According to PBE, a (010)-oriented AlAuC2N4 surface (C2/m, monoclinic) (4.8 Å thick) has a mean nearest-neighbour (NN) spacing of 1.417 Å, a slab thickness d between the centres of the outermost atoms of 4.123 Å and a shortest interatomic contact of 1.176 Å.

At the PET-OMat-S (machine-learned potential) level, a neutral Cu interstitial in Ga3AsSb2 (P3m1) (24-atom cell, from the pure elements) shows a formation energy E_f of 1.17 eV.

According to PBEsol, a (110)-oriented MgN2Ta surface (P4/mmm, tetragonal) (8.7 Å thick) has a density of states within about 0.2 eV of the Fermi energy of 0.172 states/eV per atom.

According to LDA, Va(Se)⁰ in SSeSn (P6_3mc, hexagonal) (+1.6% biaxial strain in the (0001) plane of the ordered structure, 24-atom supercell, referenced to the pure elements) (remark: doubtful: it includes the strain energy of another functional's geometry) has a formation energy E_f of 1.34 eV.

According to MS2, I(S) in chalcopyrite BCuS2 (substituted fraction x = 1/16) (remark: doubtful: it includes the strain energy of another functional's geometry) has a substitutional energy of 3.44 eV.

At the PBEsol level, B substituting for Si in CdSiCTe (P3m1) (1 in 9) shows a substitutional energy of 0.17 eV.

According to PBE, a (010)-oriented Ge2NOP surface (Cc, monoclinic) (12.4 Å thick) has a VBM depth below vacuum of 5.64 eV.

According to r2SCAN, BeO (P42/mnm) has a cell volume per atom of 7.1 Å3/atom. When BeO (P42/mnm) is measured, the volume is 6.97 Å³/atom (diffraction).

At the PBEsol level, the (001) surface of rock-salt NbC (Fm-3m) (6.7 Å film) shows a density of states within about 0.2 eV of the Fermi energy of 0.393 states/eV per atom.

At the r2SCAN+D3(BJ) level, a 2D sheet of MoS2Se2W (Pm, monoclinic) (2-layer) shows a cleavage energy E_cl of 0.46 J/m2.

According to LDA, a 2D sheet of As2PbSi (R3m, rhombohedral) (1L) (remark: doubtful) has an EA of 3.94 eV.

According to PBE, a (010)-oriented AlAu surface (P2_1/m, monoclinic) (3.5 Å thick) (remark: doubtful) has a density of states within about 0.4 eV of the Fermi energy of 0.422 states/eV per atom.

According to r2SCAN, a (100)-oriented ordered Ge0.75Si0.25 surface (C2/m, monoclinic) (H-terminated 13.0 Å slab) has a VBM depth below vacuum of 4.59 eV.

According to LDA, CoZn4O5 (Immm) has a magnetic moment of 0.30 μ_B/atom.

At the PBEsol level, the (100) surface of CsFe2SiAs (I4mm) (7.3 Å film) shows a specific surface energy of 0.85 J/m2.

At the HSE06 level, the (010) surface of HfTiO4 (P21212) (7.6 Å film) shows a calculated minimum direct energy gap of 4.160 eV.